DFT results

crystal; space group; system; method; remark; result; experiment
orthorhombic AsLaNNi2; #63; -; r2SCAN; -; "unit cell dimension a 3.701 Å; unit cell dimension b 11.38 Å; unit-cell parameter c 6.916 Å; theoretical density 7.870 g/cc; average nearest-neighbour interatomic distance 2.164 Å; average distance between As and its 6 nearest neighbours 2.399 Å"; a = 3.716, b = 11.415, c = 6.979 Å (300 K, powder X-ray diffraction, on the paper's own axes)
hexagonal BiK3 (0001); #194; 5.4 Å thick; r2SCAN; -; electron affinity (EA) 1.70 eV; -
MoRh3Zn2; P4/mmm; (110) surface, 4.0 Å film; PBEsol+DMFT; -; "largest paramagnetic-state d-shell local moment at long times 0.192 μB; maximum instantaneous local moment of a d shell 1.806 μB; m*/m_band 1.216"; -
Ag8Au2Zn; -; (001)-oriented slab, approximately 12 Å thick, indexed in the ordered unit cell, with Mg on the outermost Ag sites; r2SCAN; -; workfunction 3.65 eV; -
orthorhombic In3La2MgZn4; #21; cadmium on the indium site (CdIn) (4-fold site), 1-in-9 replacement; optB88-vdW; -; DOS near EF (about ±0.4 eV) 0.448 states/eV per atom; -
monoclinic Co8Ni4PdPt; #6; -; PET-OMat-S (machine-learned potential); -; bulk modulus 178 GPa; -
B2C8N8Zn; -; neutral carbon vacancy defect (VC) (site 2 of 2) in a sheet, 19-atom supercell; r2SCAN; doubtful: two programs disagree under PBEsol; maximum spin magnetic moment on a single atom 1.273 μB; -
In7As5Sb2; Immm; neutral As interstitial, 28-atom cell, from the pure elements; HSE06; doubtful: it includes the strain energy of another functional's geometry; defect formation enthalpy ΔHf 0.17 eV; -
orthorhombic Cs2SbTl; #44; -; PBEsol+D3(BJ); doubtful: it includes the strain energy of another functional's geometry; formation energy per atom -0.33 eV atom⁻¹; -
SrPd2P4; I4/mmm; (100) surface, 3.4 Å film; LDA; doubtful: it includes the strain energy of another functional's geometry; specific surface energy 1.06 J/m2; -
trigonal Cl3Fr2K; #164; -; PET-MAD-S 1.6 (machine-learned potential); -; "C44 8.30 GPa; highest zone-center phonon frequency of the computed cell 162.7 1/cm; Poisson's ratio from the Hill-averaged bulk and shear moduli 0.317; polycrystalline P-wave velocity 2.336 km s⁻¹; polycrystalline transverse sound velocity 1.210 km s⁻¹; Debye temperature from elastic wave velocities 118.1 K"; -
B2C8CuN8; -; free-standing 2D crystal; r2SCAN; -; maximum spin magnetic moment on a single atom 0.755 μB; -
Au4Zn3In; Pmma; Al substituting for In, 1 in 4; PBEsol; -; substitution energy E_sub -0.67 eV; -
LiUO3; R3c; -; LDA+U; -; net magnetic moment μ 0.20 μB/atom; -
orthorhombic P4PdSr3 (100); #71; 11.5 Å thick; HSE06; -; theoretical Eg 0.00 eV; -
Sc2GaAl2N5; R3m; neutral Al vacancy (site 1 of 2), 40-atom cell; HSEsol; -; "theoretical maximum bandgap in the neighbourhood of the Fermi energy 0.897 eV; theoretical energy separation between the highest filled and lowest empty states 0.000 eV"; -
trigonal AgGaP2Se6; #163; tin on the gallium site (SnGa), 1-in-4 replacement; TASK; -; theoretical energy separation between the highest filled and lowest empty states 0.000 eV; -
orthorhombic ordered Al0.75Ga0.25Sb0.5As0.5; #35; -; PBEsol; -; cell volume per atom 25.9 Å³/atom; -
Co2AgCu; I4/mmm; (100) surface, 8.9 Å film; PBEsol; -; specific surface energy 1.83 J/m2; -
BiSO3F; P21/m; (010) surface, 3.5 Å film; HSE12+SOC; -; electron affinity (EA) 4.15 eV; -
tetragonal Cd2GaLiSe4; #121; -; MACE-MPA-0 (machine-learned potential); -; "C44 22.66 GPa; highest zone-center phonon frequency of the computed cell 298.0 1/cm; Poisson's ratio from the Hill-averaged bulk and shear moduli 0.314; polycrystalline P-wave velocity 3.451 km s⁻¹; polycrystalline transverse sound velocity 1.795 km s⁻¹; Debye temperature from elastic wave velocities 199.1 K"; -
monoclinic O2Si (001); #14; 4.1 Å thick; PBEsol; -; theoretical min. direct gap 5.514 eV; bulk O2Si (P42/mnm): optical gap 8.75 eV (single crystal, 290 K, optical absorption threshold)
EuPd3; -; (111)-oriented slab, about 7 Å thick, with yttrium in place of the outermost europium; r2SCAN; -; workfunction 4.20 eV; -
Cr3W3B8; P-1; -; rev-vdW-DF2; -; net magnetic moment μ 0.04 μB/atom; -
rhombohedral Ba2Ni2Rh (11-20); #166; 4.2 Å thick; SevenNet-0 (machine-learned potential); -; specific surface energy 0.69 J/m2; -
inverse spinel Fe2NiO4; #74; neutral iron vacancy defect (VFe) (4-fold site), 28-atom cell, chemical potentials of the pure elements; r2SCAN; -; defect formation enthalpy ΔHf 4.86 eV; -
monoclinic In2N6Sc3Y; #5; neutral nitrogen vacancy defect (VN) (site 3 of 3), 36-atom supercell; r2SCAN; -; "mean outward relaxation of the nearest neighbours around the defect 0.039 Å; largest host-atom relaxation distance 0.148 Å"; -
Mo3Pd2N; P4132; (001) surface, 6.8 Å film; PET-MAD-S 1.6 (machine-learned potential); -; specific surface energy 2.82 J/m2; -
monoclinic In2Te (110); #12; 8.2 Å thick; LDA; -; theoretical Eg 0.24 eV; -
orthorhombic C2TaZr (010); #59; 4.6 Å thick; PBEsol; -; specific surface energy 1.98 J/m2; -
tetragonal BaPtSi3 (100); #107; 8.8 Å thick; HSE06; doubtful; DOS near EF (about ±0.2 eV) 0.297 states/eV per atom; -
tetragonal YC2; I4/mmm; (001) surface, 12.3 Å film; PBEsol; -; workfunction 4.43 eV; -